First-principles data

crystal & space group & system & functional & remark & result & experimental value \\
\hline
Sr2SeTe & R-3m & - & LDA & doubtful: it includes the strain energy of another functional's geometry & heat of formation -1.91 eV/atom & - \\
vanadium diphosphide & C2/m & +1.6% uniaxial strain along [001], other dimensions held & r2SCAN & - & calculated E$_{gap}$ 0.00 eV & - \\
Cd4MgSe5 & I-4m2 & - & TASK & - & directionally averaged hole effective mass (harmonic mean) 0.454 m₀ & - \\
InGaBP3 & Cm & - & r2SCAN+rVV10 & - & atomic volume 18.4 Å3/atom & - \\
Zn$_4$SnTe$_2$Se$_3$ & Cm & - & PBEsol+D3 & doubtful: it includes the strain energy of another functional's geometry & heat of formation -0.40 eV/atom & - \\
SrTeF$_6$ & Fm-3m & - & SevenNet-0 (machine-learned potential) & - & heat of formation -2.72 eV/atom & - \\
zinc-blende cadmium sulfide & - & -1% uniaxial strain along [110] & Stillinger-Weber (force field) & - & E(ε) − E(0) 0.823 meV per atom; uniaxial stress (tension positive) -1.067 GPa & - \\
corundum-type Mn2O3 & R-3c & - & HSE06 & - & atomic volume 10.2 Å3/atom & Mn2O3 (Ia-3): volume 10.44 Å³/atom (diffraction) \\